Computed values

zirconium tin platinum sulfide (Zr2SnPtS8) (space group #12) by DFT (PBE) => shortest Sn nearest-neighbour distance 2.565 Å, longest center-to-vertex distance in the Sn coordination polyhedron 2.691 Å
magnesium zinc selenide (MgZn3Se4) (space group #156), (0001) plane strained biaxially by +1.5% by PET-OMAD-S (machine-learned potential) => mean atomic volume 23.7 Å³ per atom
ZrSSe, freestanding sheet by DFT (PBEsol) => calculated bandgap energy 0.52 eV
wurtzite gallium(III) phosphide, (0001) plane strained biaxially by +0.75% by r2SCAN meta-GGA => cell length a 3.871 Å, cell parameter along the c axis 6.321 Å, theoretical density 4.077 g/cm³, avg. NN distance rNN 2.370 Å, shortest Ga nearest-neighbour distance 2.370 Å, longest center-to-vertex distance in the Ga coordination polyhedron 2.371 Å; vs lab value: GaP (P63mc): a = 3.842, c = 6.335 Å (nanostructure, synchrotron X-ray diffraction); unstrained GaP (F-43m): density = 4.13 g/cm³ (theoretical density)
CsCl-type caesium iodide, (110) plane strained biaxially by -2.4% by PET-OMAD-S (machine-learned potential) => mean atomic volume 44.1 Å³ per atom; vs lab value: unstrained CsI (Pm-3m): volume = 47.62 Å³/atom (diffraction)
Pd3TeO6 (space group #146) by r2SCAN meta-GGA (remark: doubtful: the gap is so narrow that the bands may be crossed or inverted) => calculated bandgap energy 0.14 eV
alpha-magnesium dichloride by r²SCAN+D4 => lowest optical-branch frequency at the BZ center (negative for an imaginary mode) 163.4 cm^-1
iron nickel oxide (FeNiO2) (space group #12), uniaxial [010] strain of -2.25% by DFT (PBEsol) => cell length a 5.377 Å, b-axis lattice constant 2.777 Å, cell parameter along the c axis 5.022 Å, theoretical density 6.758 g/cm³, avg. NN distance rNN 2.070 Å, shortest Ni nearest-neighbour distance 2.081 Å
cadmium zinc oxide (Cd3ZnO4) (space group #25) by vdW-DF-cx => mean atomic volume 14.6 Å³ per atom
B2PN (space group #115) by GW (G0W0@PBE) => calculated bandgap energy 1.27 eV
scandium gallium nitride (ScGaN2) (space group #156) by DFT (PBEsol) => lowest optical-branch frequency at the BZ center (negative for an imaginary mode) 146.0 cm^-1, average high-frequency dielectric constant 6.609, long-wavelength refractive index n∞ averaged over polarisation directions 2.571, ne − no -0.041
nickel indium tin oxide (NiIn2SnO6) (space group #187) by vdW-DF2 => mean density of states in a window of roughly ±0.2 eV centred on EF 0.132 states/eV per atom